Calculated properties

Task: estimate the GGA-PBEsol result for Co2Ti2Dy (I4/mmm, No. 139).
Answer: DOS within ~0.2 eV of E_F 2.403 states/eV per atom, spin polarisation of the electronic states near the Fermi level -63.49 % and max. atomic spin moment m_s 4.782 μ_B

Task: estimate the PET-OMat-S (machine-learned potential) result for ε-tantalum nitride (P-62m, No. 189) (under biaxial strain of +0.8% in the (0001) plane) (remark: without LO-TO splitting).
Answer: maximum zone-center phonon frequency (no LO-TO splitting) 638 cm^-1

Q: What does DFT-LDA give for Mg2Zn2S3Se (P3m1) (+2% uniaxial strain along [11-20], other dimensions held)?
A: The strain energy is 2.534 meV per atom and the σ (uniaxial, tension positive) is 1.977 GPa.

Q: What does GGA-PBEsol give for B2 MnNi (under uniaxial strain of +4.5% in the [001] direction) (remark: without LO-TO splitting)?
A: The maximum zone-center phonon frequency (no LO-TO splitting) is 265 cm^-1.

Q: What does revTPSS give for CoGe2N2S2 (C2/m, No. 12) (2 GPa) (remark: doubtful: a missing or small moment may come from starting with too little spin, or none)?
A: The computed electronic band gap is 0.0 eV.

Q: What does GGA-PBEsol give for antifluorite sodium selenide?
A: The G_Hill is 15.32 GPa, the VRH-averaged elastic modulus E is 38.35 GPa, the elastic stiffness constant C11 is 45.79 GPa, the elastic stiffness constant C12 is 15.62 GPa, the elastic stiffness constant C44 is 15.49 GPa and the highest phonon frequency at q = 0 for the cell used in the calculation is 226.6 cm^-1.

Q: What does HSE give for SnRuHf (F-43m, No. 216)?
A: The DOS within ~0.2 eV of E_F is 1.155 states/eV per atom and the average v_F is 3.604 10⁵ m/s.

When unstrained Fe3Ga (Pm-3m) is measured, the volume is 12.67 Å³/atom (diffraction).
Q: What does GGA-PBEsol give for L12 Fe3Ga (Pm-3m) (+2% biaxial strain in the (001) plane)?
A: The volume is 12 Å³ per atom.

Task: estimate the HLE16 result for NaH2I (Pmmn, No. 59).
Answer: relative permittivity ε_r (electronic contribution, averaged over directions) 2.022 and orientationally averaged refractive index in the long-wavelength limit 1.422

Q: What does BEEF-vdW give for SnPd2Cu (Fm-3m, No. 225)?
A: The DOS within ~0.2 eV of E_F is 0.402 states/eV per atom and the average v_F is 8.853 10⁵ m/s.

Q: What does r²SCAN+D3(BJ) give for Rh3P3ICl5 (P31m)?
A: The formation energy is -0.9 eV/atom.

Q: What does DD-r²SCANH+SOC give for AgLuO2 (P6_3/mmc, No. 194)?
A: The computed min. direct gap is 4.562 eV.

Q: What does SG4 give for ScCaSe2 (P4/mmm, No. 123)?
A: The volume is 22 Å³ per atom.

Task: estimate the HSE06+D3(BJ) result for AuGeSeS2 (C2/m).
Answer: formation energy -0.2 eV/atom

Task: estimate the DFT-LDA result for TlMgSbCl6 (P312, No. 149) (remark: doubtful: it relaxed to a cell whose proportions differ from the given one's by over 8%).
Answer: G_Hill 6.32 GPa, VRH-averaged elastic modulus E 17.38 GPa, elastic stiffness constant C11 44.32 GPa, elastic stiffness constant C12 31.99 GPa, elastic stiffness constant C13 18.20 GPa and elastic stiffness constant C33 18.78 GPa

Q: What does HSE06+D3 give for selenium monosulfide (SeS) (P1, No. 1) (under biaxial strain of +3% in the (010) plane)?
A: The wavenumber of the lowest-lying optical phonon at the Brillouin zone centre (negative if imaginary) is 53.00 cm^-1.